DFT-r2SCAN predicts that CeWO₄Cl [Pc, monoclinic] has an energy of formation of -2.83 eV per atom.
DFT-HSE06 predicts that Th3P4-type La₃Te₄ has an energy of formation of -1.84 eV per atom.
optB88-vdW predicts that MnV2O4 [Fd-3m] has an energy of formation of -2.29 eV per atom.
MS2 gives scheelite-type PbWO4 [I41/a] an energy of formation of -1.89 eV per atom. Experiment gives it a formation enthalpy of -1121 kJ/mol, or -1.937 eV/atom (298 K, Kubaschewski's thermochemical tables).